At the HSE06 hybrid DFT level, a (100)-oriented TcKRb2O4 surface (space group I-4) (d_slab = 15.8 Å) shows an ionization potential of 3.71 eV.
According to r2SCAN meta-GGA, a (010)-oriented CrSnAgSe3 surface (space group Cmcm) (d_slab = 14.4 Å) has a net magnetic moment of 0.50 μB per atom.
According to PET-OMat-S (machine-learned potential), copper zinc tin sulphide (Cu2ZnSnS4) (space group Pmc21) has a formation energy of -0.43 eV per atom. As measured, Cu2ZnSnS4 (I-4) has a formation enthalpy of -467.6 kJ/mol, or -0.6058 eV/atom.
According to TPSSh, Zn_In (next to 4 As) in In5As3S3 (space group Pm) (1 out of 15) has a computed widest gap near the Fermi level of 0.704 eV and a computed gap between filled and empty levels of 0.000 eV.
At the r2SCAN meta-GGA level, a neutral Ti vacancy (site 2 of 7) in Ti13Co2 (space group P-1) (30-atom cell, Ti-rich) shows a formation energy of 1.34 eV.
At the HSE12s level, a (101)-oriented Nb2Si surface (space group I4/mcm) (d_slab = 7.8 Å) shows a density of states within about 0.2 eV of the Fermi level of 0.632 states/eV per atom.
At the r²SCAN+SOC level, the (001) surface of La2AsSe (space group I41/amd) (12.1 Å film) (remark: doubtful) shows a work function of 2.59 eV.
According to HSE06 hybrid DFT, a (11-20)-oriented Ge5SSe3Te surface (space group R3m) (d_slab = 4.0 Å) has an ionization potential of 5.30 eV.
At the r²SCAN+D3(BJ) level, a free-standing 2D crystal of ZrHf4Se8Te2 (space group Cm) (1L) shows a cleavage energy of 0.33 J/m².
According to r2SCAN meta-GGA, AlMnTlF6 (space group P312) has a largest spin moment on one atom of 4.435 μB.
According to r2SCAN meta-GGA, the (11-20) surface of Mg4Pt2PdAg (space group R-3m) (4.5 Å film) has a work function of 3.81 eV.
According to MACE-MPA-0 (machine-learned potential), a (10-10)-oriented Al3CuNi2Y3 surface (space group P-62m) (d_slab = 18.1 Å) has a surface energy of 1.35 J/m².
At the WC level, Co substituting for Pt (site 3 of 3) in PtS (space group P42/m) (12.5% Co) shows a net spin moment of the cell of 0.991 μB and a largest spin moment on one atom of 0.943 μB.
At the r2SCAN meta-GGA level, Sb_Al (next to 7 Al and 5 Mn) in γ2-Al8Mn5 (space group R3m) (1 out of 16) shows a lattice constant a of 12.94 Å, a lattice constant c of 7.955 Å, a mean distance from the doped site to its 12 nearest neighbours of 2.888 Å and a change in volume per atom of 3.122 %.
At the r2SCAN meta-GGA level, Co_Si in AlZnBaSi2 (space group I-4m2) (10% Co-doped) shows a lattice constant a of 4.468 Å, a lattice constant c of 10.37 Å, a mean distance from the doped site to its 5 nearest neighbours of 2.382 Å and a change in volume per atom of -1.092 %.
At the SevenNet-l3i5 (machine-learned potential) level, Ag2ClF2 (space group Fddd) shows a volume of 18.0 Å³ per atom.
According to r²SCAN+D3(BJ)-ATM, a (100)-oriented CuLuO3 surface (space group Pnma) (d_slab = 6.1 Å) has a surface energy of 1.36 J/m².
According to BEEF-vdW, a (100)-oriented NiPdLaSb2 surface (space group P4/nmm) (d_slab = 4.6 Å) (remark: doubtful: it includes the strain energy of another functional's geometry) has a surface energy of 0.74 J/m².
At the DFT-LDA level, Br_Se (next to 6 Pb) in SnPbSe2 (space group R-3m) (1 out of 16) shows a substitution energy of -0.19 eV.
At the HSE06 hybrid DFT level, Y_La (next to 2 As, 1 Sb and 3 Te) in La6Sb2AsTe3 (space group P-1) (1 out of 18) shows a density of states within about 0.4 eV of the Fermi level of 0.340 states/eV per atom.
At the HSEsol level, Ge_Si in Hg4SiSe6 (space group Cc) (1 out of 4) shows a computed widest gap near the Fermi level of 0.629 eV and a computed gap between filled and empty levels of 0.629 eV.
At the vdW-DF-cx level, Ni3Cr (space group P63/mmc) shows a density of states within about 0.4 eV of the Fermi level of 1.304 states/eV per atom and a largest spin moment on one atom of 1.906 μB.
At the AM05 level, a (10-10)-oriented ZnPd2Y3 surface (space group P-3m1) (d_slab = 12.8 Å) shows a work function of 2.40 eV.
At the r2SCAN meta-GGA level, Cd_Mg in Pd2Mg4Ca (space group P42/mnm) (1 out of 16) shows a lattice constant a of 8.146 Å, a lattice constant c of 4.425 Å, a mean distance from the doped site to its 9 nearest neighbours of 2.922 Å and a change in volume per atom of -0.214 %.
At the HSE06 hybrid DFT level, HfSrP2O8 (space group C2/m) shows a computed widest gap near the Fermi level of 6.613 eV and a computed gap between filled and empty levels of 6.613 eV.
According to DFT (PBEsol), Ge2Mg2Se3Te (space group Cm) has a hole mass (harmonic mean over directions) of 0.239 m_e and a median energy of the optical transitions of 2.450 eV.
According to r2SCAN meta-GGA, CuTi6Te2 (space group P-62m) has a lattice constant a of 7.108 Å, a lattice constant c of 3.623 Å, a density of 6.348 g/cm³, a mean distance to the nearest neighbour of 2.659 Å and a shortest distance between two atoms of 2.471 Å.
At the r2SCAN meta-GGA level, Ti2ZrHfO8 (space group P2) shows a hole mass (harmonic mean over directions) of 1.771 m_e.
At the r2SCAN meta-GGA level, Ga substituting for Zn in Co3ZnC (space group R-3m) (1 in 7) (remark: doubtful: the cells may be in different spin or electronic states, so their differences needn't come from the stated change) shows a lattice constant a of 5.264 Å, a lattice constant c of 6.447 Å, a mean distance from the doped site to its 12 nearest neighbours of 2.596 Å and a change in volume per atom of -3.002 %.
According to HSE06 hybrid DFT, Al_B in manganese diboride (MnB2) (space group P6/mmm) (1 out of 16) (remark: doubtful: it includes the strain energy of another functional's geometry) has a substitution energy of 4.26 eV.
According to GW (G₀W₀@PBEsol), magnesium difluoride (MgF2) (space group Pbcn) has a computed smallest direct gap of 11.39 eV. In the lab, MgF2 (P42/mnm) shows an optical gap of 11.8 eV (single crystal, approximate one-photon absorption edge).
According to PBEsol+SOC, MoReVO8 (space group P3m1) has a computed band gap of 0.00 eV.